Calculated properties

When MgSiO₃ (magnesium metasilicate) in C2/m, No. 12 is calculated with SevenNet-0 (machine-learned potential), the Voigt–Reuss–Hill shear modulus is 72.92 GPa, the Hill-averaged Young's modulus is 178.0 GPa, the highest zone-center phonon frequency of the computed cell is 1007 1/cm, the Poisson's ratio (Hill) is 0.221, the speed of sound (longitudinal, polycrystalline) is 7.955 km/s and the transverse acoustic velocity vT in polycrystalline form is 4.763 km/s. Experiment gives MgSiO3 (orthorhombic) a shear modulus of 75.67 GPa (single crystal, 298 K, Hill average from single-crystal elastic constants, Brillouin scattering) and a Poisson's ratio of 0.216 (single crystal, 298 K, Hill average from single-crystal elastic constants, Brillouin scattering). Experiment gives MgSiO3 (perovskite, Pnma) a longitudinal speed of sound of 10.94 km/s (298 K) and a transverse speed of sound of 6.69 km/s (298 K). Experiment gives MgSiO3 (phase not stated) a Young's modulus of 90 GPa (ceramic).

We ran Stillinger-Weber (force field) on a 2D sheet of Mo₂W₂Te₅Se₃ and found that its ΔE_mix vs. isostructural 2D WMoTe₄ and 2D WMoSe₄ is 35.35 meV/atom.

When wurtzite zinc telluride(11-20) surface (6.4 Å film) is calculated with PBE+D3(BJ), the VBM depth below vacuum is 5.20 eV. Experiment gives ZnTe (cubic) an ionisation energy of 5.76 eV (298 K, photoelectric threshold).

When a 2D sheet of 2H-tantalum(IV) sulfide (3 layers) is calculated with DFT (LDA), the energy of cleavage is 0.28 J/m².

We ran DFT-PBEsol on the (11-20) surface of Li2NbBiO6 in R-3 (5.3 Å film) and found that its VBM depth below vacuum is 6.76 eV.

When a sheet of TaSn2S5Se in Cm (1 layer) is calculated with DFT (LDA), the D(E) averaged from about 0.2 eV below to about 0.2 eV above EF is 0.212 states/eV per atom.

When alpha-CsSnI3 in Pm-3m is calculated with rSCAN, the mean atomic volume is 48.9 Å^3/atom. In experiments on CsSnI3 (Pnma), the volume is 43.59 Å³/atom (300 K, diffraction).

When the (001) surface of Ti2NbCN2 in Immm (4.6 Å film) is calculated with DFT-PBEsol, the mean nearest-neighbour distance is 2.086 Å, the height difference between the highest and lowest nuclei in the film is 3.009 Å and the minimum atomic pair distance r_min is 2.038 Å.

We ran DFT (r2SCAN) on NbZrBa₂O₆ in Fm-3m, No. 225 (remark: doubtful) and found that its D(E) averaged from about 0.4 eV below to about 0.4 eV above EF is 0.216 states/eV per atom.

When NbPSe(100) surface in Immm, No. 71 (5.1 Å film) is calculated with PET-MAD-S 1.6 (machine-learned potential), the surface formation energy is 1.19 J/m².

When substitutional indium on the copper site (InCu) (7-fold site) in Cu₃Se₂ in Cm, No. 8 (1 in 18) is calculated with PBEsol+D3, the D(E) averaged from about 0.4 eV below to about 0.4 eV above EF is 0.499 states/eV per atom.

We ran DFT-PBE on a neutral missing tellurium atom (VTe) in ordered MgTe₀.₅S₀.₅ in P-4m2, No. 115 (32-atom cell, from the pure elements) and found that its formation enthalpy is 3.23 eV.

When the (100) surface of Ga2AlAs3 in I-4m2 (4.1 Å film) is calculated with DFT-PBE, the mean nearest-neighbour distance is 2.430 Å, the height difference between the highest and lowest nuclei in the film is 2.861 Å and the minimum atomic pair distance r_min is 2.421 Å.

When substitutional nitrogen on the oxygen site (NO) (site 1 of 3) in β-gallium(III) oxide in C2/m, No. 12 (1 in 18) is calculated with DFT-PBE, the net spin magnetization integrated over the cell is 1 Bohr magnetons and the largest atomic spin magnetic moment is 0.590 Bohr magnetons.

When MgZn2Te3 in P3m1 is calculated with DFT-PBEsol, the calculated largest gap near EF is 1.300 eV and the calculated gap between the highest occupied and lowest unoccupied levels is 1.300 eV.

When neutral hydrogen at an interstitial site (Hᵢ) in ordered Mo₀.₅W₀.₅Se₂ in P-6m2, No. 187 (24-atom cell) is calculated with PBE+D3(BJ) (remark: doubtful), the net spin magnetization integrated over the cell is 0.113 Bohr magnetons and the largest atomic spin magnetic moment is 0.024 Bohr magnetons.

We ran PW91 on the (111) surface of Fe in Fm-3m (13.8 Å film) (remark: doubtful) and found that its D(E) averaged from about 0.2 eV below to about 0.2 eV above EF is 1.822 states/eV per atom.

When LaYNb2O8 in C2 is calculated with DFT-PBEsol, the unit-cell parameter a is 7.118 Å, the b is 11.16 Å and the unit-cell edge length c is 5.112 Å.

We ran PBE+D3 on a 2D sheet of In₂Te₃ (diindium tritelluride) in R-3m, No. 166 (1 layer) and found that its E_vac − EF is 5.32 eV.

We ran revTPSS on Cd3AlGaSnO8 in Cm (remark: doubtful: it includes the strain energy of another functional's geometry) and found that its enthalpy of mixing ΔH_mix from the Cm end members Cd₃Ga₂SnO₈ and Cd₃Al₂SnO₈ is 2.878 meV/atom.

We ran DFT-PBEsol on NiPdSi₂ in Pmn2₁, No. 31 and found that its mean atomic volume is 13.3 Å^3/atom.

We ran DFT (LDA) on a (010) thin film of CoFe₃ (about 8 Å thick ({110} on the underlying cubic axes), with Pd for the outermost Co) and found that its D(E) averaged from about 0.2 eV below to about 0.2 eV above EF is 1.007 states/eV per atom, its electron spin polarization in an energy window around EF is -43.59 % and its largest atomic spin magnetic moment is 2.784 Bohr magnetons.

When substitutional carbon on the nitrogen site (CN) in Li₄NH (lithium nitride hydride) in C2/c, No. 15 (1 in 4) is calculated with HSE06+D3(BJ), the calculated gap between the highest occupied and lowest unoccupied levels is 1.056 eV, the net spin magnetization integrated over the cell is 1 Bohr magnetons and the largest atomic spin magnetic moment is 0.457 Bohr magnetons.

When CsCl-type iron monoaluminide(110) surface (10.1 Å film) is calculated with DFT-PBEsol, the surface formation energy is 2.28 J/m².